{"formula": "AlCuP4Si2", "sg": "Pc", "xc": "r2SCAN", "theoretical minimum direct energy gap [eV]": 1.44}
{"formula": "NbO6Re", "sg": "P-1", "xc": "HSE06", "theoretical minimum direct energy gap [eV]": 1.94, "theoretical energy gap including spin-orbit interaction [eV]": 1.94}
{"formula": "PtTe5Y4", "sg": "C2/m", "xc": "HSE06", "theoretical minimum direct energy gap [eV]": 0.16, "theoretical energy gap including spin-orbit interaction [eV]": 0.00}
{"formula": "Ba3O9Sc4", "sg": "R-3", "xc": "HSE06", "theoretical minimum direct energy gap [eV]": 5.38, "density ρ [g/cm^3]": 5.33, "E_compound − E_competing phases [meV atom⁻¹]": -11}
{"formula": "GeSiSn2", "sg": "I-42d", "xc": "HSE06", "theoretical minimum direct energy gap [eV]": 0.59}
{"formula": "α-Al2O4Sr", "xc": "HSE06", "theoretical minimum direct energy gap [eV]": 6.04, "measured": "band gap = 6.5 eV"}
{"formula": "F16HgMoO16P8Tl6", "sg": "C2/m", "xc": "HSE06", "theoretical minimum direct energy gap [eV]": 2.78}
{"formula": "LiMn4O12P3", "sg": "Pnma", "xc": "r2SCAN+U", "theoretical minimum direct energy gap [eV]": 4.00}
{"formula": "Cu2MgSe4Si", "sg": "I-42m", "xc": "HSE06", "theoretical minimum direct energy gap [eV]": 2.05}
{"formula": "Sc2CI2", "sg": "P-3c1", "xc": "HSE06", "theoretical minimum direct energy gap [eV]": 1.24}
{"formula": "OSW", "sg": "R3m", "xc": "HSE06", "theoretical minimum direct energy gap [eV]": 2.68}
{"formula": "Ba3SeSi4", "sg": "R3c", "xc": "HSE06", "theoretical minimum direct energy gap [eV]": 1.80, "theoretical energy gap including spin-orbit interaction [eV]": 1.78}